DFT results

| formula | symmetry | case | functional | result | measured |
|---|---|---|---|---|---|
| AlB2-type magnesium diboride | P6/mmm, no. 191 | - | PBEsol | a-axis lattice constant 3.061 Å; unit-cell parameter c 3.507 Å; mass per unit volume 2.680 g/cm³; ⟨dNN⟩ 2.008 Å; distance from magnesium to the closest atom in its first coordination shell 2.489 Å; maximum first-shell Mg–neighbour separation r_max 2.489 Å | a = 3.08, c = 3.51 Å (AlB2 type), density = 2.57 g/cm³ |
| NbRu2Al | Fm-3m | - | PBEsol | a-axis lattice constant 6.124 Å; mass per unit volume 9.312 g/cm³; ⟨dNN⟩ 2.652 Å | a = 6.135 Å (diffraction) |
| L12 TaCo3 | Pm-3m, no. 221 | - | PBEsol | a-axis lattice constant 3.589 Å; mass per unit volume 12.85 g/cm³; ⟨dNN⟩ 2.538 Å; distance from tantalum to the closest atom in its first coordination shell 2.538 Å; maximum first-shell Ta–neighbour separation r_max 2.538 Å | a = 3.647 Å (α, Cu3Au type, metastable phase, X-ray diffraction), density = 12.25 g/cm³ (α, Cu3Au type, X-ray density, metastable phase, X-ray diffraction) |
| γ-titanium aluminide | P4/mmm, no. 123 | -1% uniaxial strain along [110] | PBEsol | a-axis lattice constant 2.785 Å; unit-cell parameter c 4.055 Å; mass per unit volume 3.951 g/cm³; ⟨dNN⟩ 2.785 Å; distance from aluminum to the closest atom in its first coordination shell 2.785 Å; maximum first-shell Al–neighbour separation r_max 2.836 Å | TiAl (tetragonal P4/mmm): a = 2.831, c = 4.067 Å (phase in multiphase Ta-doped Ti-Al alloy, XRD Rietveld refinement); unstrained TiAl (γ, tetragonal, P4/mmm): density = 3.84 g/cm³ |
| NaCl-type strontium selenide | - | at 2 GPa | PBEsol | a-axis lattice constant 6.121 Å; mass per unit volume 4.825 g/cm³; ⟨dNN⟩ 3.061 Å; distance from selenium to the closest atom in its first coordination shell 3.061 Å; maximum first-shell Se–neighbour separation r_max 3.061 Å; ΔV/V0 -3.959 % | SrSe (Fm-3m) at ambient pressure: density = 4.544 g/cm³; SrSe (rock salt, Fm-3m) at ambient pressure: a = 6.246 Å |
| rhombohedral KYS2 | R-3m, no. 166 | -1.5% biaxial strain in the (0001) plane | PBEsol | a-axis lattice constant 3.931 Å; unit-cell parameter c 21.93 Å; mass per unit volume 3.261 g/cm³; ⟨dNN⟩ 2.823 Å; distance from sulfur to the closest atom in its first coordination shell 2.720 Å; maximum first-shell S–neighbour separation r_max 2.720 Å | unstrained KYS2 (R-3m): a = 4.022, c = 21.884 Å (293 K, diffraction) |
| α-lanthanum dicarbide | - | -1% biaxial strain in the (001) plane | PBEsol | a-axis lattice constant 3.853 Å; unit-cell parameter c 6.537 Å; mass per unit volume 5.576 g/cm³; ⟨dNN⟩ 1.737 Å; distance from lanthanum to the closest atom in its first coordination shell 2.621 Å; maximum first-shell La–neighbour separation r_max 2.800 Å | unstrained LaC2 (I4/mmm): a = 3.939, c = 6.579 Å; unstrained LaC2 (tetragonal, I4/mmm): density = 5.29 g/cm³ (298 K) |
| cubic rubidium sulphide | - | - | r2SCAN | a-axis lattice constant 7.773 Å; mass per unit volume 2.870 g/cm³; ⟨dNN⟩ 3.366 Å; distance from sulfur to the closest atom in its first coordination shell 3.366 Å; maximum first-shell S–neighbour separation r_max 3.366 Å | a = 7.65 Å, density = 2.913 g/cm³ |
| B2 CoAl | Pm-3m | - | PBEsol | a-axis lattice constant 2.820 Å; mass per unit volume 6.359 g/cm³; ⟨dNN⟩ 2.442 Å | a = 2.854 Å (β), density = 6.04 g/cm³ (cubic, theoretical density) |
| K | Im-3m | - | PBEsol | a-axis lattice constant 5.217 Å; mass per unit volume 0.914 g/cm³; ⟨dNN⟩ 4.518 Å; minimum distance from K to any other atom 4.518 Å | a = 5.334 Å (bcc, 293 K), density = 862 kg/m³ (293 K) |
| Ti2CSn MAX phase | - | - | PBEsol | a-axis lattice constant 3.140 Å; unit-cell parameter c 13.63 Å; mass per unit volume 6.463 g/cm³; ⟨dNN⟩ 2.325 Å | a = 3.163, c = 13.675 Å, density = 6.36 g/cm³ (211 MAX phase, theoretical density from lattice parameters) |
| fluorite-type SrCl2 | Fm-3m | at 1 GPa | PBEsol | a-axis lattice constant 6.857 Å; mass per unit volume 3.265 g/cm³; ⟨dNN⟩ 2.969 Å; distance from strontium to the closest atom in its first coordination shell 2.969 Å; maximum first-shell Sr–neighbour separation r_max 2.969 Å; ΔV/V0 -2.454 % | SrCl2 (cubic, Fm-3m) at ambient pressure: a = 6.994 Å, density = 3.05 g/cm³ |
| zinc-blende CdS | F-43m | - | PBEsol | a-axis lattice constant 5.817 Å; mass per unit volume 4.875 g/cm³; ⟨dNN⟩ 2.519 Å; distance from sulfur to the closest atom in its first coordination shell 2.519 Å; maximum first-shell S–neighbour separation r_max 2.519 Å | a = 5.833 Å (zincblende), density = 4.82 g/cm³ (cubic) |
| B2 YZn | - | - | PBEsol | a-axis lattice constant 3.522 Å; mass per unit volume 5.866 g/cm³; ⟨dNN⟩ 3.050 Å; distance from yttrium to the closest atom in its first coordination shell 3.050 Å; maximum first-shell Y–neighbour separation r_max 3.050 Å | a = 3.578 Å (diffraction) |
| trigonal ordered In0.5Al0.5P | P3m1, no. 156 | -0.8% biaxial strain in the (0001) plane | PBEsol | a-axis lattice constant 3.967 Å; unit-cell parameter c 6.615 Å; mass per unit volume 3.752 g/cm³; ⟨dNN⟩ 2.405 Å; distance from indium to the closest atom in its first coordination shell 2.490 Å; maximum first-shell In–neighbour separation r_max 2.545 Å | - |
| Ba2ZnN2 | I4/mmm | - | r2SCAN | a-axis lattice constant 4.170 Å; unit-cell parameter c 12.94 Å; mass per unit volume 5.431 g/cm³; ⟨dNN⟩ 2.148 Å | a = 4.152, c = 13.055 Å (diffraction) |
| rhodium metal | - | - | PBEsol | a-axis lattice constant 3.783 Å; mass per unit volume 12.62 g/cm³; ⟨dNN⟩ 2.675 Å; distance from rhodium to the closest atom in its first coordination shell 2.675 Å; maximum first-shell Rh–neighbour separation r_max 2.675 Å | a = 3.805 Å (fcc), density = 12.41 g/cm³ (ccp, 293 K) |
| gallium(III) phosphide | - | - | PBEsol | a-axis lattice constant 5.437 Å; mass per unit volume 4.162 g/cm³; ⟨dNN⟩ 2.354 Å; distance from gallium to the closest atom in its first coordination shell 2.354 Å; maximum first-shell Ga–neighbour separation r_max 2.354 Å | a = 5.451 Å (powder X-ray diffraction), density = 4.13 g/cm³ (theoretical density) |
| tetragonal InAl2P2As | I-4m2, no. 119 | - | PBEsol | a-axis lattice constant 4.009 Å; unit-cell parameter c 17.02 Å; mass per unit volume 3.709 g/cm³; ⟨dNN⟩ 2.422 Å | - |
| CdO | Fm-3m | +0.8% uniaxial strain along [111] | r2SCAN | a-axis lattice constant 4.710 Å; mass per unit volume 8.163 g/cm³; ⟨dNN⟩ 2.355 Å; distance from cadmium to the closest atom in its first coordination shell 2.355 Å; maximum first-shell Cd–neighbour separation r_max 2.355 Å; average strain perpendicular to the loading direction -0.271 % | unstrained CdO (Fm-3m): a = 4.7 Å; unstrained CdO (rock-salt, Fm-3m): density = 8.15 g/cm³ |
| cubic boron nitride | - | +1% biaxial strain in the (111) plane | PBEsol | a-axis lattice constant 3.629 Å; mass per unit volume 3.448 g/cm³; ⟨dNN⟩ 1.561 Å; distance from boron to the closest atom in its first coordination shell 1.561 Å; maximum first-shell B–neighbour separation r_max 1.575 Å; out-of-plane strain normal to (111) -0.157 % | unstrained BN (cubic (fcc), F-43m): a = 3.615 Å; unstrained BN (zincblende, F-43m): density = 3.49 g/cm³ (ceramic, sintered compact) |
| rhombohedral Sb | R-3m | at 2 GPa | PBEsol | a-axis lattice constant 4.284 Å; unit-cell parameter c 10.83 Å; mass per unit volume 7.049 g/cm³; ⟨dNN⟩ 2.910 Å; distance from antimony to the closest atom in its first coordination shell 2.910 Å; maximum first-shell Sb–neighbour separation r_max 2.910 Å | Sb (alpha (grey), rhombohedral, R-3m) at ambient pressure: density = 6.68 g/cm³ (298 K); Sb (trigonal, R-3m) at ambient pressure: a = 4.307, c = 11.273 Å |
| tetragonal ordered Hf0.25Ti0.75N | P4/mmm, no. 123 | - | PBEsol | a-axis lattice constant 3.043 Å; unit-cell parameter c 8.577 Å; mass per unit volume 7.907 g/cm³; ⟨dNN⟩ 2.087 Å | - |
| SnSiO4 | I-4 | - | r2SCAN | a-axis lattice constant 5.251 Å; unit-cell parameter c 7.780 Å; mass per unit volume 3.264 g/cm³; ⟨dNN⟩ 1.677 Å; distance from silicon to the closest atom in its first coordination shell 1.625 Å; maximum first-shell Si–neighbour separation r_max 1.625 Å | - |